- MgHfPd₂ [Fm3̄m, no. 225]: LAK mean atomic volume 17.7 Å^3/atom
- Sc5AlN6 [Cmmm]: PBEsol mean atomic volume 10.8 Å^3/atom
- In2GaAl3As4Sb2 [Cm]: PET-OMat-S (machine-learned potential) bulk modulus B0 51 GPa
- La₄AsPI₄ [C2/m, no. 12], on the lattice of La4AsPBr4: r²SCAN+D3(BJ) average nearest-neighbor distance 3.034 Å, mean distance d_avg of the 3 nearest atoms from the I site 3.199 Å
- Y₄InAl [P6̄m2, no. 187]: PET-OMat-S (machine-learned potential) frequency of the lowest Γ-point optical mode (negative values denote imaginary frequencies) 74.58 cm-1
- MgTiO3 [Cmcm]: PBEsol mean atomic volume 9.6 Å^3/atom; vs measured: MgTiO3 (R-3): volume 10.26 Å³/atom (diffraction)
- Sc2CdO4 [R3m], on the lattice of Sc2ZnO4: r²SCAN calculated energy band gap 2.95 eV
- Sc₄AsS₄ [I4/m, no. 87]: TM mean atomic volume 19.9 Å^3/atom
- Mg₂TiGeO₆ [C2/m, no. 12]: SevenNet-l3i5 (machine-learned potential) enthalpy of formation -2.41 eV/atom
- V₄CrNi [P4/mmm, no. 123]: PET-OMat-S (machine-learned potential) c44 43.40 GPa, VRH Poisson's ratio 0.384, polycrystalline longitudinal elastic wave velocity vl 6.023 km s⁻¹, transverse elastic wave velocity in the polycrystal 2.612 km s⁻¹, elastic Debye temperature θD 376.7 K
- TaAu [P4/nmm, no. 129], 2 + 2 superlattice: LDA mean atomic volume 16.8 Å^3/atom
- Zn₄TaNbN₆ [C2, no. 5]: PBEsol bulk modulus B0 167 GPa
- NiAu4In [P4/mmm], on the lattice of NiAu4Ag: PBEsol near-Fermi-level density of states (DOS, window half-width ≈ 0.2 eV) 0.446 states/eV per atom
- Y2ScN2 [Cm]: LDA (remark: doubtful: it includes the strain energy of another functional's geometry) ΔE_mix vs. P3̄m1 Sc₃N₂ and P3̄m1 Y₃N₂ 55.56 meV per atom
- KMg₄P₃ [R3̄m, no. 166]: r²SCAN+D3(BJ) calculated energy band gap 1.57 eV
- BaCa₂O₃ [Immm, no. 71]: rigid-ion Morse (force field) frequency of the lowest Γ-point optical mode (negative values denote imaginary frequencies) 26.73 cm-1
- Zr₅TiO₃ [P31m, no. 157]: EV93 near-Fermi-level density of states (DOS, window half-width ≈ 0.4 eV) 0.377 states/eV per atom
- Zn₂SiO₄ (zinc silicate) [I4̄2m, no. 121], +1% uniaxial strain along [001]: rigid-ion Morse (force field) energy difference ΔE with respect to the unstrained lattice 0.119 meV per atom, σ (uniaxial, tension positive) 0.313 GPa
- yuanjiangite (AuSn), +2.4% biaxial strain in the (0001) plane: vdW-DF frequency of the lowest Γ-point optical mode (negative values denote imaginary frequencies) 41.59 cm-1
- Al2O3 [R3m], on the lattice of Ga2O3: HSE06+BSE n_BSE(589 nm) 1.825; vs measured: unstrained Al2O3 (phase not stated): refractive index 1.77 (at 589 nm)
- Au₂CdI₄ [I4̄2m, no. 121], on the lattice of Ag2CdI4: PET-OMat-S (machine-learned potential) (remark: without LO-TO splitting) highest Γ-point phonon frequency 126 cm-1
- Cd₃ZnTe₃S [Pmm2, no. 25], +2% uniaxial strain along [001], other dimensions held: mBJ calculated energy band gap 1.46 eV
- TeO3 [R-3c], +3% uniaxial strain along [0001]: r²SCAN avg. transverse strain εT -1.258 %
- ScAlN₂ [P4/mmm, no. 123], -1.2% biaxial strain in the (001) plane: SCAN energy difference ΔE with respect to the unstrained lattice 4.340 meV per atom, avg. in-plane stress (+ = tension) -6.116 GPa